1. NaLi$_2$Fe$_3$O$_6$ (C2/m): HSE06 hybrid DFT volume 9.7 Å³/atom
2. InSnSb (P6$_3$mc), uniaxially strained by +2.4% along [0001], zero transverse strain: HSEsol+SOC density of states within about 0.2 eV of the Fermi level 0.350 states/eV per atom, energy relative to the unstrained cell 3.884 meV/atom, uniaxial stress, positive in tension 1.696 GPa
3. TaV$_2$SiC$_4$ (P3m1), +1% (10-10) biaxial strain: HSE06 hybrid DFT volume 11.7 Å³/atom
4. hafnium monosilicide (Cmcm): r2SCAN meta-GGA phonon-limited resistivity at 300 K 12.1 μΩ cm
5. rubidium hexafluorohafnate(IV) (P-3m1): r2SCAN-L theoretical smallest direct gap 7.697 eV
6. ordered AlP$_{0.25}$As$_{0.5}$Sb$_{0.25}$ (P-42m): PET-OMAD-S (machine-learned potential) elastic constant C44 45.57 GPa, Poisson's ratio (Hill average) 0.274, Vickers hardness (empirical estimate) 5.290 GPa, longitudinal speed of sound in a polycrystal 5.595 km/s, transverse speed of sound in a polycrystal 3.120 km/s, elastic Debye temperature 360.2 K
7. w-boron nitride (P6$_3$mc), sheared by +3.38% between the [1-100] and [11-20] axes: WC theoretical smallest direct gap 7.839 eV; vs measured: BN (hexagonal (h-BN), P63/mmc): smallest direct gap = 6.45 eV (film, doped, 300 K, photocurrent excitation spectroscopy)
8. Al$_2$Ge$_4$O$_{11}$ (P-1): SevenNet-l3i5+D3(BJ) (machine-learned potential) volume 13.9 Å³/atom